Computed values

Calculations on LaSc2S4I (space group P4/mmm, No. 123) (-3% axial strain in the [100] direction) with DFT (PBEsol) (remark: doubtful) yield a mean electronic relative permittivity of 6.353 and a long-wavelength refractive index (mean over directions) of 2.521. In experiments on unstrained Ge3N4 (P63/m), a = 8.038, c = 3.074 Å (powder). In experiments on unstrained Ge3N4 (rhombohedral, R-3), the density is 5.25 g/cm³ (pycnometry). With DFT (PBEsol), we obtain for β-Ge3N4 (+0.5% (0001) biaxial strain) a lattice constant a of 8.134 Å, a lattice constant c of 3.091 Å, a density of 5.137 g/cm³, a mean distance to the nearest neighbour of 1.850 Å, a shortest distance from N to its first shell of neighbours of 1.850 Å and a longest distance from N to its first shell of neighbours of 1.865 Å. As measured, CuCNS (P63mc) has a band gap of 3.6 eV. Calculations on β-CuCNS (space group P6_3mc, No. 186) with PBEsol0 yield a calculated band gap of 3.64 eV. With PBE+D3(BJ), we obtain for InGa3Se3S (space group P3m1) (+1.6% biaxial strain in the (0001) plane) a volume of 25.2 Å³/atom. With HSE06@PBE, we obtain for a sheet of InGe2SbS5 (remark: doubtful) an ionization energy of 5.60 eV. Calculations on α-Ga4GeO8 (space group C2/m, No. 12) with DFT (PBEsol) yield a calculated band gap of 2.25 eV. Calculations on Fe2Cu2InAl (space group P-6m2, No. 187) with PET-OMat-S (machine-learned potential) yield a bulk modulus of 111 GPa. With PBE+D3(BJ), we obtain for TiVS4 (space group P-3m1, No. 164) (-1.6% (0001) biaxial strain) a calculated band gap of 0.00 eV.